Computed values

At the revTPSS level, Pb2ZrTiO6 (space group P4/mmm) shows an E_form of -2.38 eV/atom.
At the PBEsol+DMFT level, ZnV2Se4 (space group C2/m) (+1.5% biaxial strain in the (001) plane, other dimensions held) shows a long-time d-shell moment in the paramagnet (maximum over sites) of 1.088 Bohr magnetons, a largest instantaneous d-electron local moment of 2.104 Bohr magnetons and a quasiparticle mass enhancement 1/Z of 2.260.
At the DFT (LDA) level, CrFe5Al2 (space group I4/mmm) (+1.2% uniaxial strain along [001]) shows a cell volume per atom of 10.6 Å3/atom.
According to HSE06+D3(BJ), C7H5Br2NO2 (space group P-1) has an E_form of -0.17 eV/atom.
According to DFT-HSE06, LaMnNP (space group P4/nmm) (-1.5% biaxial strain in the (001) plane) has a calculated band gap of 0.00 eV.
According to MS1, Cs2PdS2 (space group Cmc2_1) has a calculated minimum vertical band gap of 1.857 eV.
According to PET-OMat-S (machine-learned potential), Ba5SnS6 (space group C2/m) (-3% (100) biaxial strain) has a cell volume per atom of 31.2 Å3/atom.
At the r2SCAN+D3(BJ)-ATM level, Y4Ag4Se3STe4 (space group Pm) (+5.4% shear deformation between [001] and [010]) shows a conduction-band effective mass of 0.56 m_e.
According to DFT-PBEsol, Ga2AlP2As (space group I4/mmm) has a bulk modulus B of 95 GPa.
At the DFT-PBEsol level, LiPbCoH6 (space group P3m1) shows a calculated minimum vertical band gap of 1.827 eV.
According to DFT-PBEsol, MgZnSe2 (space group I-42d) has a cell volume per atom of 24.2 Å3/atom.
According to DFT-r2SCAN, Cu2UF6 (space group P321) has an E_form of -2.64 eV/atom.
At the DFT (LDA) level, Cs2FeF6 (space group P-3m1) (spins alternating (10-11) planes) (remark: doubtful: it includes the strain energy of another functional's geometry) shows a total energy with respect to the ferromagnetically initialised solution of 31.85 meV per Fe atom.
According to OFR2, Ag2AsF8 (space group C2/m) (in the Ag2SbF8 lattice) has a density of electronic states g(E) within roughly 0.4 eV on either side of the Fermi level of 0.270 states/eV per atom.
At the DFT-HSE06 level, FeSi-type PtAl (uniaxial [110] strain of +1.5%) shows a calculated band gap of 0.00 eV. Measurements on unstrained PtAl (cubic chiral B20 (FeSi type), P213) find a band gap of 0 eV (metallic, no gap).
According to HSE12, elemental selenium (space group P-1) (at a pressure of 1 GPa) has an optical absorption threshold at 10 per micron of 2.240 eV, an optical reflectance for 589 nm light of 36.68 %, a refractive index at 589 nm of 4.059, an extinction coefficient at 589 nm of 0.219, a refractive index at 193 nm of 1.517 and an extinction coefficient at 193 nm of 1.652. Experimentally, Se (amorphous, glassy) at ambient pressure has a refractive index of 2.94 (at 400 nm).
According to DFT-r2SCAN, In4BPAs4 (space group Imm2) has a ρ_calc of 5.397 g/cc, an average nearest-neighbour interatomic distance of 2.493 Å, a lattice parameter a of 4.046 Å, a unit-cell parameter b of 4.067 Å, a lattice parameter c of 29.94 Å and a mean bond length between the In site and its 4 nearest neighbours of 2.593 Å.
According to DFT-HSE06, YGaI2Cl2 (space group P-1) (+1% (001) biaxial strain) has a calculated band gap of 2.54 eV.
At the DFT-r2SCAN level, Ru7In3 (space group C2/m) shows an E_form of 0.26 eV/atom.
At the DFT-PBEsol level, Sc2FeCo3 (space group R-3m) (+0.8% biaxial strain in the (0001) plane) (remark: doubtful) shows a total magnetic moment per atom of 0.60 μ_B/atom.
According to AM05, cubic perovskite thallium manganese trifluoride (under uniaxial strain of +2% in the [001] direction, other dimensions fixed) has a maximum local spin moment of 4.526 Bohr magnetons. As measured, unstrained TlMnF3 (cubic perovskite, Pm-3m) has an ordered moment of 4.9 μB (for Mn, 4.2 K, neutron diffraction).
According to DFT-PBEsol, B2 zinc monoxide has a cell volume per atom of 9.2 Å3/atom. Experimentally, ZnO (P63mc) has a volume of 11.90 Å³/atom (293 K, diffraction).
At the DFT-PBEsol level, Fe3CoN4 (space group P-43m) shows an optical reflectance for 589 nm light of 67.22 % and a refractive index at 193 nm of 1.142.
According to DFT-PBEsol, Mo4IrRhCu2 (space group P4/mmm) has an elastic constant C33 of 397.5 GPa, an elastic constant C44 of 129.4 GPa and a Voigt-Reuss-Hill Poisson ratio ν_VRH of 0.368.
According to DFT-HSE06, Ta2VW3 (space group P4/mmm) has an E_form of -0.07 eV/atom.
According to GW (G0W0@HSE06), Mg3CdS4 (space group P-43m) has a calculated minimum vertical band gap of 4.610 eV and a median optical transition energy of 8.746 eV.
At the DFT (LDA) level, HfPd (space group P4/nmm) (-3% (110) biaxial strain) shows a calculated band gap of 0.00 eV.
According to revTPSS, PdIn2 (space group I4/mcm) (remark: doubtful) has a density of electronic states g(E) within roughly 0.2 eV on either side of the Fermi level of 0.367 states/eV per atom.
According to revTPSS, BaCa2CuSi2O8 (space group P-3m1) has a total magnetic moment per atom of 0.07 μ_B/atom.
At the BEEF-vdW level, Mg2Ga2S5 (space group P-3m1) (-2% biaxial strain in the (0001) plane) shows an E(ε) − E(0) of 7.818 meV per atom and an average in-plane normal stress (+ tensile, − compressive) of -2.926 GPa.
At the DFT-PBEsol level, Sr4Sn3Si (space group Pmm2) (in the Sr4Ga3Si lattice) shows a density of electronic states g(E) within roughly 0.2 eV on either side of the Fermi level of 0.488 states/eV per atom.
At the DFT-HSE06 level, Li2PbSnS2Se2 (space group P2) (+1.5% (001) biaxial strain) shows a calculated minimum vertical band gap of 2.862 eV, an E(ε) − E(0) of 1.233 meV per atom and an average in-plane normal stress (+ tensile, − compressive) of 0.805 GPa.